First-principles data

| Compound | Space group | Theory | Result | lab value |
|---|---|---|---|---|
| C2H4N4S | #14 | r2SCAN+rVV10 | atomic volume 9.8 Å3/atom | volume = 10.84 Å³/atom (298 K, diffraction) |
| Sc2IrGa8 | P4/mmm | DFT-r2SCAN | 3d-projected local density of states at the Fermi level per eV per scandium atom 0.46; 5d-projected local density of states at the Fermi level per eV per iridium atom 0.30; 4s-projected local density of states at the Fermi level per eV per gallium atom 0.072; 4p-projected local density of states at the Fermi level per eV per gallium atom 0.20 | - |
| Fe1 Ga1 Pd1 Ti1 | #216 | DFT-r2SCAN | optical reflectivity R at 450 nm 53 %; optical reflectivity R at 550 nm 52 %; optical reflectivity R at 633 nm 49 %; optical reflectivity R at 650 nm 49 % | - |
| Pd2Au3In2 | C2/m | DFT-r2SCAN | bulk modulus B0 130 GPa | - |
| Y4NCl6 | Pbam | r2SCAN+rVV10 | Y 4d orbital occupancy per atom 1.7; yttrium 4d band centre (filled states only, Fermi level at zero) -3.61 eV; N 2p orbital occupancy per atom 4.1; nitrogen 2p band centre (filled states only, Fermi level at zero) -4.15 eV; Cl 3p orbital occupancy per atom 5.4; chlorine 3p band centre (filled states only, Fermi level at zero) -5.79 eV | - |
| Co1 Ga2 Ti1 | #63 | DFT-r2SCAN | plasma frequency 3.32 eV; vF,rms 3.48 ×10⁵ m/s; ρ·λ 17.2 ×10⁻¹⁶ Ω m²; lowest plasma frequency ωp 2.85 eV; largest principal plasma frequency 3.92 eV; product of resistivity and electron mean free path along the most favourable axis 12.4 ×10⁻¹⁶ Ω m² | - |
| Mo4 Rh1 Zr9 | #194 | DFT-r2SCAN | atomic volume 20.5 Å3/atom | - |
| Bi2 Sn1 Y1 | #123 | r2SCAN+rVV10 | atomic volume 28.8 Å3/atom | - |
| Mg3SiO4F2 | Pnma | DFT-r2SCAN | Vzz(Si) -1.85 ×10²¹ V/m²; EFG asymmetry (Si) 0.16; Vzz(F) -4.74 ×10²¹ V/m²; EFG asymmetry (F) 0.60 | - |
| Al20 Cr2 La1 | #227 | DFT-r2SCAN | real part of the dielectric constant at a wavelength of 633 nm -18; imaginary permittivity ε″ at 633 nm 30 | - |
| MgRhAu2 | I4/mmm | DFT-r2SCAN | absorption cross section per unit volume of a small sphere in water from 400 to 700 nm 18 μm²/μm³; absorption cross section per unit volume of a small sphere in water from 700 to 1350 nm 5.7 μm²/μm³ | - |
| C20H20AgF6N4Sb | #82 | r2SCAN+rVV10 | atomic volume 10.7 Å3/atom | - |
| Zr6Cu7Zn16 | Fm-3m | DFT-r2SCAN | 4d-projected local density of states at the Fermi level per eV per zirconium atom 1.25; 3d-projected local density of states at the Fermi level per eV per copper atom 0.078; 3d-projected local density of states at the Fermi level per eV per zinc atom 0.014 | - |
| K2URuO6 | Fm-3m | DFT-r2SCAN | absorption cross section per unit volume of a small sphere in water from 400 to 700 nm 11 μm²/μm³; absorption cross section per unit volume of a small sphere in water from 700 to 1350 nm 4.5 μm²/μm³ | - |
| Ga4 Pd1 Rh5 | #123 | DFT-r2SCAN | average Bader volume of Rh 16.0 Å³; average Bader volume of Pd 15.9 Å³; average Bader volume of Ga 10.5 Å³ | - |
| Se4 V1 Zr2 | #12 | DFT-r2SCAN | 46 component of the elastic stiffness tensor in Voigt notation 13.3 GPa | - |
| Ni4 O8 Ra1 | #166 | r2SCAN+U shifted to the HSE06 gap | refractive index extrapolated to infinite wavelength 2.40; electronic dielectric constant 5.74; real refractive index (589 nm) 2.71; Δn(λ → ∞) 0.425; birefringence Δn at 589 nm 0.637; photon energy at which the direct absorption coefficient reaches 1 μm⁻¹ 1.87 eV | - |
| As4 Ba4 Si1 | #218 | r2SCAN+rVV10 | average Ba Bader charge 1.33 e; average Si Bader charge 0.82 e; average As Bader charge -1.53 e | - |
| Ba3Ru2OsO9 | R-3m | DFT-r2SCAN | net spin moment 0.00 μB/atom | - |
| Ba1 Be1 N4 Th2 | #63 | DFT-r2SCAN | atomic volume 16.6 Å3/atom | - |
| B2 H8 Mn1 | #118 | r2SCAN shifted to the HSE06 gap | ordinary index no at 589 nm (E ⊥ c) 1.72; index of refraction along c at a wavelength of 589 nm 1.74 | - |
| Ca1 Sn2 Sr1 Zn2 | #164 | DFT-r2SCAN | CIELAB lightness 81; a* value -2; colour coordinate b* 13; CIELAB chroma C* 13 | - |
| C1 Si7 | #215 | DFT-r2SCAN | average Si Bader charge 0.35 e; average C Bader charge -2.43 e | - |
| Pd8GaSb2 | Immm | DFT-r2SCAN | plasma frequency 4.34 eV; vF,rms 6.27 ×10⁵ m/s; ρ·λ 17.2 ×10⁻¹⁶ Ω m²; lowest plasma frequency ωp 3.82 eV; largest principal plasma frequency 4.94 eV; product of resistivity and electron mean free path along the most favourable axis 13.7 ×10⁻¹⁶ Ω m² | - |